DFT results

PET-MAD (a learned potential that was trained on r2SCAN), at its own relaxed structure and not DFT's gives A15 Mo3Al [Pm-3n] a volume of 15.2 Å³ per atom.
HSE predicts that B1 Be4 [P4/nmm] has a volume of 7.8 Å³ per atom. In experiments on it, the volume is 8.00 Å³/atom (diffraction).
optB88-vdW predicts that Cr5B3 [I4/mcm] has a volume of 9.2 Å³ per atom. In the lab, it shows a volume of 9.18 Å³/atom (diffraction).
rev-vdW-DF2 gives hexagonal NbSi2 a volume of 14.7 Å³ per atom. When it is measured, the volume is 14.60 Å³/atom (diffraction).